Simulation summary

DFT-PBEsol gives Ni8PtCoFe2 [Amm2, orthorhombic] (-3.6% uniaxial strain along [001]) a magnetic moment of 1.01 μB/atom.
DFT-PBEsol gives MnMg2Se3 [C2/m, monoclinic] (+2% biaxial strain in the (100) plane) a magnetic moment of 0.00 μB/atom.
DFT-r2SCAN predicts that Fe6GeO8 [Cc, monoclinic] has a magnetic moment of 0.00 μB/atom.
DFT-PBEsol gives hcp cobalt [P63/mmc, hexagonal] a magnetic moment of 1.56 μB/atom. Experimentally, it has a saturation moment per atom of 1.715 μB (single crystal, Magnetic balance from -183 degC up).